Computed values

Task: estimate the DFT-PBEsol result for an O-on-F substitution (O_{F}) (next to 1 Bi and 1 Zn) in ZnBi₂F₈ (space group C2/m, #12) (sublattice concentration 1/32) (remark: doubtful).
Answer: calculated largest gap near EF 3.497 eV

Task: estimate the DFT (LDA) result for a Na-on-Ca substitution (Na_{Ca}) (9-fold site) in Ca₂MgAsSb (space group Cmc2₁, #36) (sublattice concentration 1/12).
Answer: calculated largest gap near EF 1.032 eV and calculated occupied-unoccupied gap 0.000 eV

Task: estimate the hybrid DFT (HSE06) result for a S-on-Se substitution (S_{Se}) in K₂HgSeTe (space group P2₁/m, #11) (sublattice concentration 1/6).
Answer: calculated largest gap near EF 1.530 eV and calculated occupied-unoccupied gap 1.530 eV

Q: What does hybrid DFT (HSE06) give for a Cr-on-Mn substitution (Cr_{Mn}) in SrMn₂F₆ (space group C2/m, #12) (sublattice concentration 1/8) (remark: not the ground state)?
A: The calculated largest gap near EF is 3.422 eV, the calculated occupied-unoccupied gap is 3.422 eV, the cell spin magnetic moment is 39 μB and the highest spin magnetic moment among all atomic sites is 4.412 μB.

Task: estimate the hybrid DFT (HSE06) result for Ge substituting for P in Al4PAs3 (space group P-4m2) (1 in 4).
Answer: calculated largest gap near EF 1.374 eV, calculated occupied-unoccupied gap 0.000 eV and highest spin magnetic moment among all atomic sites 0.231 μB

Q: What does DFT (r2SCAN) give for a B-on-Ge substitution (B_{Ge}) (site 4 of 6) in SnGe₁₁ (space group C2, #5) (sublattice concentration 1/22)?
A: The calculated largest gap near EF is 0.366 eV and the calculated occupied-unoccupied gap is 0.000 eV.

Q: What does r2SCAN0 give for YbMgSn (space group P31m) (remark: 4f levels left out)?
A: The calculated largest gap near EF is 0.581 eV and the calculated occupied-unoccupied gap is 0.581 eV.

Q: What does hybrid DFT (HSE06) give for an I-on-Te substitution (I_{Te}) in Cd₄MnSe₄Te (space group I-4, #82) (sublattice concentration 1/4)?
A: The calculated largest gap near EF is 1.238 eV and the highest spin magnetic moment among all atomic sites is 4.493 μB.

Q: What does hybrid DFT (HSE06) give for a neutral Na vacancy (site 2 of 2) in Na2ScAgF6 (space group R3) (30-atom cell)?
A: The calculated largest gap near EF is 4.270 eV, the calculated occupied-unoccupied gap is 0.690 eV, the cell spin magnetic moment is 1 μB and the highest spin magnetic moment among all atomic sites is 0.691 μB.

Q: What does hybrid DFT (HSE06) give for Ca₂MgO₃ (space group Immm, #71)?
A: The calculated largest gap near EF is 5.853 eV and the calculated occupied-unoccupied gap is 5.853 eV.

Q: What does DFT (r2SCAN) give for a neutral missing N atom (v_{N}) (site 2 of 2) in YSc₂Ga₃N₆ (space group C2/m, #12) (36-atom supercell)?
A: The calculated largest gap near EF is 0.960 eV and the calculated occupied-unoccupied gap is 0.000 eV.

Q: What does DFT (LDA) give for a Ta-on-Ga substitution (Ta_{Ga}) (site 2 of 2) in γ-gallium monoselenide (sublattice concentration 1/14) (remark: doubtful)?
A: The calculated largest gap near EF is 0.383 eV.
Experimentally, undoped GaSe (R3m) has a band gap of 2.1 eV (Photoluminescence).

Task: estimate the DFT (LDA) result for Rb2H2SeO2Cl4 (space group Cmc21).
Answer: calculated largest gap near EF 2.637 eV and calculated occupied-unoccupied gap 2.637 eV

Task: estimate the hybrid DFT (HSE06) result for a neutral missing Sr atom (v_{Sr}) in SrTe₂ (space group I4/mcm, #140) (48-atom supercell).
Answer: calculated largest gap near EF 0.791 eV

Q: What does RS-DDH give for K₂MgCl₂I₂ (space group I4/mmm, #139)?
A: The calculated largest gap near EF is 6.061 eV and the calculated occupied-unoccupied gap is 6.061 eV.

Task: estimate the LDA+U result for SnS₂ (stannic sulfide) (space group Fd-3m, #227).
Answer: calculated largest gap near EF 1.019 eV and calculated occupied-unoccupied gap 1.019 eV
Measurements on SnS2 (P-3m1) find a band gap of 2.2 eV (298 K, direct).

Task: estimate the DFT (LDA) result for a N-on-Se substitution (N_{Se}) in ordered Ga₁.₅Al₀.₅Se₀.₅Te₂.₅ (space group Cm, #8) (sublattice concentration 1/5).
Answer: calculated largest gap near EF 0.560 eV and calculated occupied-unoccupied gap 0.000 eV

Q: What does DD-RSH-CAM give for P substituting for O in Sr2AlNbO6 (space group Fm-3m) (1 in 24) (remark: doubtful: the run may have ended in a false, metastable or unconverged electronic or spin state)?
A: The calculated largest gap near EF is 2.596 eV, the calculated occupied-unoccupied gap is 0.000 eV and the highest spin magnetic moment among all atomic sites is 0.397 μB.

Q: What does hybrid DFT (HSE06) give for La₆IrO₁₂ (space group R-3, #148)?
A: The calculated largest gap near EF is 2.564 eV, the calculated occupied-unoccupied gap is 2.232 eV and the highest spin magnetic moment among all atomic sites is 1.503 μB.

Q: What does DFT (r2SCAN) give for a neutral missing Mg atom (v_{Mg}) in ordered Mg₀.₄Cd₀.₄Hg₀.₂Te (space group C2, #5) (30-atom supercell)?
A: The calculated largest gap near EF is 1.488 eV and the calculated occupied-unoccupied gap is 0.000 eV.

Task: estimate the DFT (r2SCAN) result for a neutral O self-interstitial (Oᵢ) in α-BaZrP₂O₈ (space group C2/m, #12) (36-atom supercell).
Answer: calculated largest gap near EF 3.858 eV and calculated occupied-unoccupied gap 3.858 eV

Task: estimate the hybrid DFT (HSE06) result for a Pd-on-vanadium substitution (Pd_{V}) (site 3 of 3) in BaV₃O₈ (space group P2₁/m, #11) (sublattice concentration 1/12) (remark: doubtful).
Answer: calculated largest gap near EF 1.441 eV

Task: estimate the DFT (r2SCAN) result for a neutral B-on-N antisite (B_{N}) in NaSr₄B₃N₆ (space group Im-3m, #229) (28-atom supercell).
Answer: calculated largest gap near EF 1.126 eV and calculated occupied-unoccupied gap 1.126 eV

Q: What does hybrid DFT (HSE06) give for a Cd-on-Bi substitution (Cd_{Bi}) in Bi₄Si₃O₁₂ (bismuth orthosilicate) (space group I-43d, #220) (sublattice concentration 1/8)?
A: The calculated largest gap near EF is 4.765 eV, the calculated occupied-unoccupied gap is 0.000 eV, the cell spin magnetic moment is 1 μB and the highest spin magnetic moment among all atomic sites is 0.079 μB.
When undoped Bi4Si3O12 (I-43d) is measured, the optical gap is 4.35 eV (single crystal, transmission cut-off wavelength).